Crystal  Space group  Case  Method  Remark  Result  expt.
GeSi2  P-3m1  -  HSE06 hybrid DFT  -  computed energy band gap 1.0 eV  -
SrPb2Zr3O9  Amm2  -  DFT (PBEsol)  -  volume 14 Å³/atom  -
SrVN2  P21/c  -  DFT (PBEsol)  -  volume 15 Å³/atom  -
Sn3STe2  P3m1  P3m1 order with 33% unlike pairs  DFT (PBE)  -  crystal density 5.931 g cm⁻³; mean nearest-neighbor separation 3.067 angstrom  -
SrInAlO4  R3m  -  DFT (PBEsol)  -  crystal density 5.220 g cm⁻³; mean nearest-neighbor separation 2.024 angstrom; cell parameter a 3.424 angstrom; lattice constant c 27.57 angstrom; average distance from the Sr site to its 4 nearest neighbors 2.284 angstrom  -
MoTa2VO8  Cm  -  r2SCAN meta-GGA  -  magnetic moment 0.3 μ_B/atom  -
SmCo2Ge2  I4/mmm  -  r2SCAN meta-GGA  doubtful: the cells may be in different spin or electronic states, so their differences needn't come from the stated change  DOS near E_F (about ±0.2 eV) 1.248 states/eV per atom; spin polarisation near the Fermi level 57.69 %; largest local magnetic moment (spin contribution) 5.227 Bohr magnetons  -
FePt (iron platinum)  Pm-3m  -  DFT (PBEsol)  not the ground state  formation enthalpy 0.0 eV per atom  FePt (P4/mmm): formation enthalpy = -45.9 kJ/mol (give or take 0.02)
alpha-magnesium sulfate  -  uniaxial strain ∥ [010]: -2.25%, transverse dimensions constant  PBE0@PBE  -  computed energy band gap 8.8 eV  -
ordered Mg0.8Cd0.2O  I4/m  -  HSEsol  -  computed minimum direct energy gap 4.517 eV  -
La2Cu2ZnSn  Pc  -  PET-OMat-S (machine-learned potential)  -  formation enthalpy -0.4 eV per atom  -
Fe2PdPtNi4  Pmm2  -  PET-OMat-S (machine-learned potential)  -  wavenumber of the lowest-lying optical phonon at the Brillouin zone centre (negative if imaginary) 104.5 cm⁻¹  -
TaW2N3  P-62c  -1.2% biaxial strain parallel to (0001)  DFT (PBE)  -  cell parameter a 4.963 angstrom; lattice constant c 5.811 angstrom; crystal density 15.83 g cm⁻³; mean nearest-neighbor separation 2.200 angstrom; smallest first-neighbour distance of tantalum 2.203 angstrom; maximum distance from Ta to its first-shell neighbors 2.203 angstrom  -
Si2CGe  P-4m2  -  DFT (PBE)  doubtful: it includes the strain energy of another functional's geometry  formation enthalpy 0.3 eV per atom  -
Ru2IrNiSi8  R3m  pressure: 5 GPa  DFT (PBE)  -  volume 14 Å³/atom  -
AuCo2BiO4  C2/m  -1% biaxial strain in the (001) plane  PET-OMat-S (machine-learned potential)  -  volume 12 Å³/atom  -